| Compound | Space group | System | Functional | Remark | Average volume per atom [Å^3/atom] | experimental value |
|---|---|---|---|---|---|---|
| Be5STe4 | No. 160 | - | DFT-PBEsol | - | 20 | - |
| InGa2AlP4 | No. 111 | ε_biax = +0.5% in the (001) plane | DFT-r2SCAN | - | 22 | - |
| CuAgCdSiS2Te2 | No. 5 | - | DFT-HSE06 | - | 25 | - |
| MgZnSeTe | No. 160 | ε_biax = -0.8% in the (0001) plane | DFT-PBEsol | - | 27 | - |
| RuO4 (ruthenium tetraoxide) | No. 121 | pressure: 1.5 GPa | HSE06+D3 | - | 15 | - |
| ThSi2-type YSi2 | I41/amd | +1.5% uniaxial strain along [100] | DFT-PBEsol | - | 19 | unstrained YSi2 (P6/mmm): volume 17.53 Å³/atom (diffraction) |
| Ta2Ru2RhCo3 | No. 12 | - | OFR2 | - | 13 | - |
| Mg3Ni2Cu | No. 65 | - | EAM (force field) | - | 17 | - |
| Lu4N2TeSSe | No. 8 | - | r2SCAN+D3(BJ) | - | 21 | - |
| AuAlS2 | No. 15 | - | PET-OMat-S (machine-learned potential) | - | 19 | - |
| Au2SnTe3 | Cmc21 | - | HSE06+D3(BJ) | doubtful: the cells may differ in a second way, such as a distortion that only some of them made, so their differences needn't come from the stated change | 31 | - |
| Na2LaBiTeS3 | No. 6 | +0.5% strain applied along the [001] axis | DFT-r2SCAN | - | 27 | - |
| Ge2NiF6 | No. 147 | - | r2SCAN+rVV10 | doubtful | 13 | - |
| HfTaPt4 | No. 65 | - | MACE-MPA-0 (machine-learned potential) | - | 17 | - |
| tetragonal silver tetraiodocadmate | No. 121 | ε_biax = -2.4% in the (100) plane | DFT-HSE06 | - | 39 | - |
| Y4Rh4PbSi3 | No. 107 | - | DFT-HSE06 | - | 20 | - |
| MgScNO | No. 123 | - | DFT-HSE06 | - | 11 | - |
| Mg2AuCu | P4/mmm | - | DFT-PBEsol | - | 16 | - |
| BaSeWO6 | No. 143 | - | DFT-PBEsol | - | 16 | - |
| LaTlO3 | No. 194 | - | DFT-HSE06 | - | 16 | - |
| LaTaO4 (lanthanum orthotantalate) | No. 88 | pressure: 1.5 GPa | MACE-MPA-0 (machine-learned potential) | - | 14 | LaTaO4 (Cmc21) at ambient pressure: volume 13.61 Å³/atom (diffraction) |
| VPdNi2Ge2 | P4mm | - | DFT-r2SCAN | - | 13 | - |
| Pt2B | P63/mmc | +1.5% biaxial strain in the (0001) plane | r2SCAN+SOC | - | 13 | - |
| CrNi5 | No. 65 | - | N12 | - | 11 | - |
| BeCdZnS3 | Cm | - | DFT-PBEsol | - | 19 | - |
| Ga3AlN4 | No. 160 | - | PET-OMAD-S+D3(BJ) (machine-learned potential) | - | 11 | - |
| CuAgZnSiTe4 | No. 82 | - | r2SCAN+D4+SOC | - | 28 | - |
| BeZnSe2 | No. 160 | +3% strain applied along the [0001] axis | MACE-MPA-0 (machine-learned potential) | - | 21 | - |
| La4Zr4Bi3Pb | I4mm | - | DFT-HSE06 | - | 29 | - |
| Pt5AlGe | No. 123 | - | DFT (LDA) | - | 15 | - |
| Ga3AlPBi3 | No. 38 | - | DFT-r2SCAN | - | 29 | - |
| CsRb3K2Tl2Te4 | No. 6 | - | DFT-HSE06 | - | 48 | - |